Formula & Symmetry & System & experimental value & Method & Remark & Result \\
\hline
BMg$_3$N$_3$(110) slab & P4/mmm, no. 123 & film thickness 4.4 Å & - & HSE06 & - & computed E$_g$ (direct) 2.395 eV \\
ordered Cs$_{0.2}$Rb$_{0.8}$I & Immm, no. 71 & - & - & HSE06 & - & computed E$_g$ (direct) 4.788 eV \\
Ga2AlAs3 & P31m & - & - & r²SCAN+rVV10 & - & computed E$_g$ (direct) 1.184 eV \\
Ge4SSe3 & P21/m & sheet, 3 layers & - & r²SCAN+rVV10 & - & computed E$_g$ (direct) 1.381 eV \\
ClO$_3$PbV & Pnma, no. 62 & - & band gap 2.25 eV (powder, diffuse reflectance) & LDA & - & computed E$_g$ (direct) 2.177 eV \\
ZnInNO & Pca21 & (100) surface, 8.8 Å film & - & HISS & - & computed E$_g$ (direct) 2.252 eV \\
MgPbS$_3$Sn & P3m1, no. 156 & - & - & PBEsol & doubtful: the gap is so narrow that the bands may be crossed or inverted & computed E$_g$ (direct) 0.357 eV \\
Bi$_2$I$_2$STe & Pm, no. 6 & isolated sheet, 1 ML & - & GLLB-SC & - & computed E$_g$ (direct) 2.895 eV \\
ordered HfS$_{1.25}$Se$_{0.25}$Te$_{0.5}$ & Pm, no. 6 & isolated sheet, 1 ML & - & HSE06+D3 & - & computed E$_g$ (direct) 0.673 eV \\
Ga3As2Sb & Cmc21 & (110) surface, 12.1 Å film & - & r²SCAN+rVV10 & - & computed E$_g$ (direct) 1.334 eV \\
ordered In$_{0.4}$Al$_{0.6}$P$_{0.8}$Sb$_{0.2}$(010) slab & Cm, no. 8 & film thickness 4.1 Å & - & PBEsol & - & computed E$_g$ (direct) 1.891 eV \\
CdPbSnTe$_3$(010) slab & Imm2, no. 44 & film thickness 9.4 Å & - & PBEsol & doubtful: the gap is so narrow that the bands may be crossed or inverted & computed E$_g$ (direct) 0.078 eV \\
Lu$_2$Te$_3$(100) slab & Fddd, no. 70 & film thickness 8.4 Å & - & PBEsol & - & computed E$_g$ (direct) 0.792 eV \\
Ra$_2$Si & Fm-3m, no. 225 & - & - & HSE12s & doubtful: the gap is so narrow that the bands may be crossed or inverted & computed E$_g$ (direct) 0.314 eV \\
ordered In$_{0.75}$Ga$_{0.25}$As(11-20) slab & P3m1, no. 156 & film thickness 4.2 Å & bulk In0.75Ga0.25As (alloy, F-43m): band gap 0.57 eV (12 K, band-to-band photoluminescence peak) & HISS+SOC & - & computed E$_g$ (direct) 2.617 eV \\
ZrTeSe4 & P2/m & - & - & LDA & - & computed E$_g$ (direct) 0.794 eV \\
AgAlS2 & Pna21 & (010) surface, 7.9 Å film & bulk AgAlS2 (I-42d): band gap 3.13 eV (single crystal, room-temperature gap) & LDA & - & computed E$_g$ (direct) 2.076 eV \\
ordered Mg$_2$Si$_{0.25}$Sn$_{0.75}$ & - & (111)-oriented film, ~12 Å thick, outermost Mg replaced by Cd & - & HSE06 & - & computed E$_g$ (direct) 0.281 eV \\
FTl & Pbcm, no. 57 & - & - & HSE06@PBE & - & computed E$_g$ (direct) 3.801 eV \\
Al$_2$BaS$_4$ & - & (100)-oriented film, with a thickness of about 8 Å, orientation given in the ordered crystal's own axes & - & TASK & - & computed E$_g$ (direct) 5.667 eV \\
KLiCu2Cl4 & I222 & (010) surface, 11.0 Å film & - & HISS & - & computed E$_g$ (direct) 4.801 eV \\
Bi$_2$S$_2$Te & R3m, no. 160 & isolated sheet, 1 ML & - & evGW0@PBEsol & - & computed E$_g$ (direct) 1.905 eV \\
Hf$_2$S$_8$SnZr & Pm, no. 6 & - & - & HSE03 & - & computed E$_g$ (direct) 1.790 eV \\
BaMgF4 & Cmc21 & - & optical gap 9.5 eV (absorption onset from transmission and excitation spectra) & PBEsol & - & computed E$_g$ (direct) 7.043 eV \\
ordered Bi$_2$S$_{2.5}$Se$_{0.5}$(010) slab & C2/m, no. 12 & film thickness 4.0 Å & - & HSE12s & - & computed E$_g$ (direct) 2.051 eV \\
CSi$_3$(11-20) slab & P-6m2, no. 187 & film thickness 6.8 Å & - & HSE06 & - & computed E$_g$ (direct) 0.951 eV \\
BaNiO3 & P63mc & (11-20) surface, 5.6 Å film & - & HSE06 & - & computed E$_g$ (direct) 3.095 eV \\
AsCaCu(110) slab & I4$_1$md, no. 109 & film thickness 5.8 Å & - & HSEsol+SOC & - & computed E$_g$ (direct) 1.133 eV \\
ordered Cd$_{0.4}$Zn$_{0.6}$S$_{0.4}$Se$_{0.6}$(100) slab & Imm2, no. 44 & film thickness 4.0 Å & - & PBEsol & - & computed E$_g$ (direct) 2.070 eV \\
B2NP & Pmn21 & - & - & HISS & - & computed E$_g$ (direct) 1.973 eV; direction-averaged hole mass m$_h$ (harmonic mean) 0.338 m_e \\
ilmenite-type GeMgO$_3$(10-11) slab & R-3, no. 148 & film thickness 8.2 Å & bulk GeMgO3 (Pbca): optical gap 5.68 eV (polycrystal, 295 K, diffuse reflectance) & GW (G₀W₀@r²SCAN) & - & computed E$_g$ (direct) 5.496 eV \\
NaSe(11-20) slab & P6$_3$/mmc, no. 194 & film thickness 4.7 Å & - & HISS & - & computed E$_g$ (direct) 2.584 eV \\